DFT results

Within r2SCAN+rVV10, Hg2Sn3S8 (R-3m) (remark: without LO-TO splitting) is found to have a maximum zone-center phonon frequency (no LO-TO splitting) of 358 cm⁻¹.
Within r2SCAN+rVV10, Ba₅Cl₄Se₃ (R3̄m, rhombohedral) (remark: without LO-TO splitting) is found to have a maximum zone-center phonon frequency (no LO-TO splitting) of 191 cm⁻¹.
tetragonal sodium tantalum oxide (P4/mbm, tetragonal) was studied in r2SCAN meta-GGA (remark: without LO-TO splitting), where its maximum zone-center phonon frequency (no LO-TO splitting) equals 921 cm⁻¹.
NaScSe₂ (R3̄m, rhombohedral) was studied in r2SCAN+rVV10 (remark: without LO-TO splitting), where its maximum zone-center phonon frequency (no LO-TO splitting) equals 291 cm⁻¹.
Within r2SCAN+rVV10, cinnabar (mercuric sulfide) (remark: without LO-TO splitting) is found to have a maximum zone-center phonon frequency (no LO-TO splitting) of 339 cm⁻¹. As measured, it has a highest zone-centre phonon of 342 cm⁻¹ (Raman and infrared spectroscopy).
B₂N₄Sr₃ (Pm3̄m, cubic) was studied in r2SCAN meta-GGA (remark: without LO-TO splitting), where its maximum zone-center phonon frequency (no LO-TO splitting) equals 1747 cm⁻¹.
Bi₅NaS₈ (C2/m, monoclinic) was studied in r2SCAN+rVV10 (remark: without LO-TO splitting), where its maximum zone-center phonon frequency (no LO-TO splitting) equals 313 cm⁻¹.
BiNa₂Tl (Fm3̄m, cubic) was studied in r2SCAN+rVV10 (remark: without LO-TO splitting), where its maximum zone-center phonon frequency (no LO-TO splitting) equals 159 cm⁻¹.